DFT results

r²SCAN gives PrPaB4C4 in P4/m a V/N of 10.8 A^3/atom.

r²SCAN predicts that silver sulfide (Ag2S) in P2_12_12_1, no. 19 has a V/N of 18.3 A^3/atom. Experimentally, Ag2S (P21/c) has a volume of 18.95 Å³/atom (diffraction).

r²SCAN predicts that iron thiogallate (FeGa2S4) in P-3m1, no. 164 has a V/N of 20.6 A^3/atom. As measured, it has a volume of 19.91 Å³/atom (diffraction).

r2SCAN+rVV10 gives Bi2TlCsS4 in R-3m, no. 166 a V/N of 28.4 A^3/atom.